First-principles data

stishovite (silicon(IV) oxide) (#136) | PBE | ΔE relative to P6422: 183.5 meV atom⁻¹
tetragonal InHgO (#123) | PBE | E_f: -0.1 eV atom⁻¹
BaAl2HfO6 (P4/mmm), at 10 GPa | PET-MAD-S 1.6 (machine-learned potential) | minimum optical phonon frequency ω_min at the Γ point (imaginary modes negative): -223.9 cm⁻¹
YSc4AlN6 (Cm) | HSE03 | calculated band-gap energy: 1.0 eV
monoclinic ordered Sc0.5In0.5N (#12) | PBEsol | lattice parameter a: 16.73 angstrom | unit-cell parameter b: 3.231 angstrom | unit-cell edge length c: 5.590 angstrom | crystallographic density D_x: 6.540 g/cm³ | mean distance to the closest neighbouring atom: 2.261 angstrom | conventional unit cell angle β: 108.7 degrees
gamma-GaSe (R3m), -1% biaxial strain in the (0001) plane | PBE+D3 | calculated minimum direct energy gap: 0.962 eV; vs experiment: unstrained GaSe (R3m): band gap 2.0 eV
VSnSe4 (P3m1), -3% biaxial strain in the (0001) plane | PBE+D3(BJ) | total magnetic moment per atom: 0.2 μ_B/atom
triclinic KMnW2O8 (#2) | PBE+U | E_f: -2.1 eV atom⁻¹
CdSnO2 (P4/nmm), at 2 GPa | HSEsol | calculated band-gap energy: 1.7 eV
orthorhombic ditantalum pentoxide (Ta2O5) (#59) | SCAN | calculated minimum direct energy gap: 3.203 eV; vs experiment: Ta2O5 (Amm2): band gap 4.0 eV (powder, diffuse reflectance)
monoclinic lead(II) tellurite (PbTeO3) (#11) | PBEsol (remark: doubtful) | electron effective mass: 2.54 m_e
orthorhombic barium metatitanate, -0.75% biaxial strain in the (010) plane | LDA | reciprocal of the direction-averaged inverse hole effective mass: 1.208 m_e